Within r2SCANh, sodium vanadium oxide (Na$_3$VO$_4$) (space group Pmn2$_1$, orthorhombic) is found to have a theoretical least direct gap of 5.55 eV, a density of 2.62 g/cm³ and an energy above competing phases of -103 meV/atom. Measurements on Na3VO4 (cubic) find a density of 2.722 g/cm³. F1 Li2 Ni1 O2 (space group C2/m, monoclinic) was studied in r2SCANh, where its theoretical least direct gap equals 2.02 eV, its density equals 4.20 g/cm³ and its energy above competing phases equals 3 meV/atom. Within DFT-HSE06, Ag2HgGeS4 (space group Pna21) is found to have a theoretical least direct gap of 1.52 eV. MgTe (space group F-43m) was studied in DFT-HSE06, where its theoretical least direct gap equals 3.27 eV, its density equals 3.73 g/cm³ and its energy above competing phases equals -505 meV/atom. When MgTe (F-43m) is measured, the band gap is 3.6 eV. When MgTe (wurtzite, P63mc) is measured, the density is 3.86 g/cm³ (calculated density). barium selenide (BaSe$_3$) (space group P$\bar{4}$2$_1$m, tetragonal) was studied in r2SCAN+rVV10, where its theoretical least direct gap equals 1.39 eV. In experiments on it, the smallest direct gap is 1.7 eV (powder, optical absorption edge). Within DFT-HSE06, Cl4 F1 Sb1 (space group I$\bar{4}$, tetragonal) is found to have a theoretical least direct gap of 2.84 eV. Within r2SCAN0, sodium calcium phosphide (NaCaP) (space group F$\bar{4}$3m, cubic) is found to have a theoretical least direct gap of 3.63 eV, a density of 2.02 g/cm³ and an energy above competing phases of -48 meV/atom. indium gallium antimonide (InGa$_2$Sb$_3$) (space group Cc, monoclinic) was studied in HSE06+D3, where its theoretical least direct gap equals 0.89 eV, its theoretical band gap with spin-orbit coupling equals 0.65 eV, its density equals 5.83 g/cm³ and its energy above competing phases equals 8 meV/atom. Ba3Ir(CN)3 (space group P63/m) was studied in DFT-HSE06, where its theoretical least direct gap equals 1.72 eV. Within DFT-HSE06, In2Si2O7 (space group P21/c) is found to have a theoretical least direct gap of 4.75 eV. strontium oxide (SrO$_2$) (space group Pnma, orthorhombic) was studied in DFT-HSE06, where its theoretical least direct gap equals 4.60 eV. Within DFT-HSE06, NdPtI (space group P-3m1) (remark: 4f levels left out) is found to have a theoretical least direct gap of 1.43 eV. Cd1 Cu2 S3 Sn1 Te1 (space group Cm, monoclinic) was studied in DFT-HSE06, where its theoretical least direct gap equals 0.95 eV, its density equals 5.13 g/cm³ and its energy above competing phases equals 28 meV/atom. As3 H2 Mg3 Na1 O12 (space group C2/c, monoclinic) was studied in r2SCANh, where its theoretical least direct gap equals 5.58 eV, its density equals 3.75 g/cm³ and its energy above competing phases equals -17 meV/atom. P (space group P-3m1) was studied in DFT-HSE06, where its theoretical least direct gap equals 2.46 eV. Experimentally, P (black phosphorus (orthorhombic), Cmce) has a band gap of 0.33 eV (4.4 K, scanning tunneling spectroscopy). Within DFT-HSE06, zinc beryllium selenide (ZnBeSe$_2$) (space group I$\bar{4}$2d, tetragonal) is found to have a theoretical least direct gap of 3.60 eV, a density of 4.86 g/cm³ and an energy above competing phases of 13 meV/atom.